Computed values

MACE-MPA-0+D3(BJ) (machine-learned potential) gives hexagonal mercury oxide (+2.4% uniaxial strain along [0001]) an energy relative to the unstrained cell of 1.382 meV/atom and a uniaxial stress, positive in tension of 1.105 GPa.
MACE-MPA-0 (machine-learned potential) gives L12 trinickel silicide (+6.75% shear strain between [110] and [001]) a lowest optical phonon at the zone centre (negative if imaginary) of 150.1 cm⁻¹.
r2SCAN predicts that Co2NiAl2 [R3m] (remark: without LO-TO splitting) has a top optical phonon of 378 cm-1.
MS-B86bl predicts that BaSnN [P4₂/mmc] has a computed band gap of 0.0 eV.
PBEsol predicts that MgYScPt2 [I-4m2] (+0.5% biaxial strain in the (001) plane) has a density of states within about 0.2 eV of the Fermi level of 0.704 states/eV per atom, an energy relative to the unstrained cell of 0.441 meV/atom and a mean in-plane stress, positive in tension of 0.636 GPa.
PBEsol gives AuCu₅ [P4/mmm] a density of states within about 0.2 eV of the Fermi level of 0.279 states/eV per atom, a Drude plasma energy (mean over directions) of 8.078 eV, a Drude plasma energy (in the basal plane) of 7.947 eV, a Drude plasma energy (along c) of 8.333 eV, a resistivity times mean free path, ρλ (mean over directions) of 7.885 10⁻¹⁶ Ω m² and a resistivity times mean free path, ρλ (in the basal plane) of 7.899 10⁻¹⁶ Ω m².
r2SCAN gives Cs₃KAu₂AsP [Pm] a mean distance from P to its 2 nearest neighbours of 2.389 Å and a mean distance from As to its 2 nearest neighbours of 2.510 Å.
PBEsol gives AlGa₃SbAs₃ [Pm] a lowest optical phonon at the zone centre (negative if imaginary) of 36.36 cm⁻¹.
HSE06 predicts that AuFeI₄ [I4̄] (on the lattice of AgFeI4) has a largest spin moment on one atom of 3.831 μB.
PBEsol gives AgCu₇ [Fm3̄m] (remark: without LO-TO splitting) a top optical phonon of 270 cm-1.
DD-r2SCANH predicts that NaLi2BrI2 [I4/mmm] has a computed band gap of 6.4 eV.
HSE06 gives GdAuF6 [R-3] a largest spin moment on one atom of 6.891 μB.
LDA gives CaSiAs₂ [I4̄2d] a hole mass (harmonic mean over directions) of 0.249 m_e.
r2SCAN gives KLaTi2O6 [C2/m] (+2% uniaxial strain along [010], other dimensions held) an energy relative to the unstrained cell of 3.757 meV/atom and a uniaxial stress, positive in tension of 3.515 GPa.
LAK gives MgZrIrIn [F-43m] (+1.5% biaxial strain in the (001) plane) an energy relative to the unstrained cell of 3.360 meV/atom and a mean in-plane stress, positive in tension of 1.872 GPa.
GFN1-xTB (tight binding) predicts that AlB₃N₄ [P4̄3m] has a volume of 7 Å³/atom.
PBEsol predicts that InAl₅As₄Bi₂ [P3m1] has a volume of 26 Å³/atom.
SCAN predicts that LiZn₂GaO₄ [I4̄2m] has a computed smallest direct gap of 2.290 eV.
LDA gives CdHg₃S₂Te₂ [R3m] a shear modulus (Hill average) of 14.42 GPa, a Young's modulus (Hill average) of 39.61 GPa, an elastic constant C11 of 76.11 GPa, an elastic constant C12 of 41.64 GPa, an elastic constant C13 of 37.18 GPa and an elastic constant C33 of 85.00 GPa.
PET-OMat-S (machine-learned potential) predicts that K2LiSb [R3m] has a bulk modulus of 10 GPa.
PBEsol predicts that GaAl2PBi2 [P3m1] (remark: without LO-TO splitting) has a top optical phonon of 408 cm-1.
MS-B86bl predicts that Ta₄GaGe [I422] has a computed band gap of 0.0 eV.
PET-OMAD-S (machine-learned potential) gives MgLaNO [P4/mmm] a bulk modulus of 165 GPa.
HSE06 predicts that PdNi₂InSb [P3m1] (at 2.5 GPa) (remark: without LO-TO splitting) has a top optical phonon of 281 cm-1.
r2SCAN gives ordered Mg₀.₂₅Zn₀.₇₅Te [P3m1] a lowest optical phonon at the zone centre (negative if imaginary) of 31.79 cm⁻¹, a mean lattice thermal conductivity at 300 K of 11.01 W/(m K), a lattice thermal conductivity across the c axis at 300 K of 11.83 W/(m K) and a mean lattice thermal conductivity at 300 K with a single isotope of each element of 11.40 W/(m K).
r2SCAN predicts that LiVSe₃ [Cm] has a volume of 26 Å³/atom.
LDA predicts that MgH₄O₂Br₂ [C2/m] (remark: doubtful: it includes the strain energy of another functional's geometry) has an energy of formation of -1.5 eV/atom.
r2SCAN predicts that Zr₄PdLi [P4/mmm] has an energy of formation of -0.2 eV/atom.
PET-OMAD-S (machine-learned potential) predicts that CaYIr₄ [F4̄3m] has an energy of formation of -0.6 eV/atom.
WC gives ScPdGa₅ [P4/mmm] a density of states within about 0.2 eV of the Fermi level of 0.339 states/eV per atom.
r2SCAN gives nickel monoboride (NiB) [Pnma] a volume of 8 Å³/atom. When NiB (Cmcm) is measured, the volume is 8.02 Å³/atom (diffraction).
HSE06 gives YSO [Cmce] a bulk modulus of 109 GPa.